C8H20Cl2CoN4O4 (P-1): calculated and measured properties

Volume. Calculations give 9.58 Å³/atom with r2SCAN+rVV10. Experiment gives 10.23 Å³/atom (150 K, diffraction).